Q: What does PET-OMat-S (machine-learned potential) give for SrAgIn (C2/m, monoclinic) (remark: without LO-TO splitting)?
A: The highest optical phonon frequency at Γ is 130 cm^-1.

Task: estimate the WC result for MoPt4 (I4/m, tetragonal) ((001)-plane biaxial strain: +0.5%).
Answer: density of states within about 0.2 eV of the Fermi energy 0.928 states/eV per atom

Experimentally, Nb3Au (Pm-3n) has a volume of 17.73 Å³/atom (diffraction).
Q: What does r2SCAN+rVV10 give for Nb3Au (Pm-3n, cubic)?
A: The atomic volume is 17.6 A^3/atom.

Task: estimate the r2SCAN result for CoIr7 (Fm-3m).
Answer: lowest optical phonon frequency at Γ (imaginary shown as negative) 97.62 cm^-1

Q: What does vdW-DF2 give for V2MoRu (Fm-3m)?
A: The density of states within about 0.2 eV of the Fermi energy is 0.656 states/eV per atom.

When LiGaSi2O6 (P21/c) is measured, the volume is 10.03 Å³/atom (125 K, diffraction).
Q: What does PBEsol give for LiGaSi2O6 (C222, orthorhombic)?
A: The atomic volume is 13.5 A^3/atom.

Experiment gives MnCr2S4 (Fd-3m) a volume of 18.45 Å³/atom (diffraction).
Task: estimate the r2SCAN result for manganese thiochromite (P-1, triclinic) (remark: doubtful).
Answer: atomic volume 17.5 A^3/atom

Q: What does r2SCAN give for ordered CaZnGe0.5Sn0.5 (P-6m2, hexagonal)?
A: The density of states within about 0.2 eV of the Fermi energy is 0.196 states/eV per atom, the Voigt–Reuss–Hill shear modulus is 37.43 GPa, the E_Hill is 90.06 GPa, the elastic stiffness c11 is 135.0 GPa, the elastic stiffness c12 is 39.90 GPa and the elastic stiffness c13 is 23.95 GPa.

Measurements on unstrained SiO2 (P42/mnm) find an optical gap of 8.75 eV (single crystal, 290 K, optical absorption threshold).
Q: What does HSE06 give for β-cristobalite SiO2 (I-42d) (+3.6% shear strain between [110] and [001])?
A: The calculated minimum direct band gap is 7.669 eV.

Task: estimate the LDA result for ZrAgAl (P-6m2, hexagonal) ([0001] axis strained by +1.5%, remaining dimensions unchanged).
Answer: density of states within about 0.2 eV of the Fermi energy 0.690 states/eV per atom and Fermi-surface average of vF 3.647 10⁵ m/s

Q: What does PBEsol give for Mg2AlSi (Amm2, orthorhombic)?
A: The density of states within about 0.2 eV of the Fermi energy is 0.275 states/eV per atom, the Fermi-surface average of vF is 7.719 10⁵ m/s, the Voigt–Reuss–Hill shear modulus is 23.34 GPa, the E_Hill is 61.60 GPa, the free-carrier plasma energy averaged over all directions is 5.092 eV and the bulk resistivity × MFP, directional mean is 16.73 10⁻¹⁶ Ω m².

Task: estimate the HSE06 result for Ba2SrAs2 (P-3m1, trigonal) ((0001)-plane biaxial strain: -0.75%).
Answer: (0001) out-of-plane strain 0.997 %